2H-WSe2 in P63/mmc by optB88-vdW (remark: without LO-TO splitting) => highest Γ-point phonon frequency 296 cm^-1; vs lab value: highest zone-centre phonon 310 cm⁻¹ (resonant Raman scattering)
WNbS3Se in C2/m, No. 12, biaxial ε∥ = +0.75%, (100) plane by GFN1-xTB (tight binding) => half-trace of the in-plane stress tensor (compression negative) 1.192 GPa
SnZrPbSrO6 in I-4, No. 82 by MACE-MPA-0 (machine-learned potential) (remark: without LO-TO splitting) => highest Γ-point phonon frequency 708 cm^-1
ordered Sn0.5Ge0.25Si0.25O2 in P2/m, No. 10 by DFT-PBEsol => orientationally averaged effective hole mass (harmonic average) 1.369 m₀, isotropic shear modulus μ (Hill approximation) 115.2 GPa, Young's modulus E in the Hill approximation 295.3 GPa, Poisson's ratio (Hill) 0.281, polycrystalline longitudinal elastic wave velocity vl 7.801 km s⁻¹
WMoS4, sheet, +0.75% uniaxial strain in its plane, at right angles to a shortest lattice vector by DFT-PBE => in-plane lateral strain -0.173 %
MoNb2TiN4 in P2/m, No. 10 by PET-OMat-S (machine-learned potential) (remark: without LO-TO splitting) => highest Γ-point phonon frequency 593 cm^-1
CrWO6 in P21, No. 4, +1.8% shear deformation between [001] and [100] by PET-OMAD-S (machine-learned potential) => strain energy Es 0.694 meV atom⁻¹, σ_shear 0.927 GPa
BiTaSe4 in I41/amd by PET-MAD-S 1.6 (machine-learned potential) (remark: without LO-TO splitting) => highest Γ-point phonon frequency 275 cm^-1
α-ZnSO4, biaxial ε∥ = -1%, (100) plane by DFT (LDA) => calculated minimum direct band gap 3.699 eV
Ag in R-3m, No. 166, -1.5% [1-100] uniaxial strain by EAM (force field) => strain energy Es 1.238 meV atom⁻¹, stress along the uniaxial loading direction (positive for tension) -1.532 GPa
Al2YScN4 in P-42m, No. 111 by DFT-PBEsol => orientationally averaged effective hole mass (harmonic average) 2.458 m₀, isotropic shear modulus μ (Hill approximation) 46.63 GPa, Young's modulus E in the Hill approximation 127.3 GPa, C11 194.4 GPa, C12 139.0 GPa
rhombohedral GeTe by DFT-PBEsol => bulk modulus B 44 GPa; vs lab value: bulk modulus 49.9 GPa
Li2NiW2O8 in P-1, +2% biaxial strain in the (010) plane by mBJ (remark: doubtful: the k-points may have missed a band edge, or a crossing of bands) => calculated E_gap 3.55 eV
Pb2SnTiO6 in Pmm2 by DFT-PBEsol => me* 0.59 m₀
PbBr2 in Cmce, No. 64, biaxial ε∥ = -1%, (001) plane by GW (G0W0 from PBE) => calculated E_gap 3.74 eV; vs lab value: unstrained PbBr2 (Pnma): band gap 4.1 eV (8 K, two-photon excitation spectroscopy)
ZnSe in P63mc, No. 186, with the lattice vectors of ZnS by SevenNet-l3i5 (machine-learned potential) => frequency of the lowest Γ-point optical mode (negative values denote imaginary frequencies) 29.64 cm^-1
cubic SnSrO3 by DFT-PBEsol => frequency of the lowest Γ-point optical mode (negative values denote imaginary frequencies) 60.70 cm^-1
SnS in P4/nmm, No. 129 by DFT (LDA) => V/N 23.7 Å³/atom; vs lab value: SnS (Pnma): volume 24.54 Å³/atom (diffraction)
Ag4CaPSb in R3m, No. 160 by DFT-PBEsol => density of electronic states g(E) within roughly 0.2 eV on either side of the Fermi level 0.156 states/eV per atom
Al2AsSb in P-4m2, -2% uniaxial strain along [100] by SevenNet-l3i5 (machine-learned potential) => V/N 27.0 Å³/atom
Zr2NbSiO8 in I-4, No. 82 by DFT-PBEsol (remark: doubtful) => density of electronic states g(E) within roughly 0.4 eV on either side of the Fermi level 0.311 states/eV per atom
Sr2CP2Cl2 in C2/m, -3% biaxial strain in the (001) plane by PBE0@PBE => calculated E_gap 2.83 eV
GeBi2Te4, 2D form by MACE-MPA-0 (machine-learned potential) (remark: without LO-TO splitting) => highest Γ-point phonon frequency 166 cm^-1
ordered W0.5Mo0.5Al5 in P312, No. 149 by SevenNet-l3i5 (machine-learned potential) => C44 36.52 GPa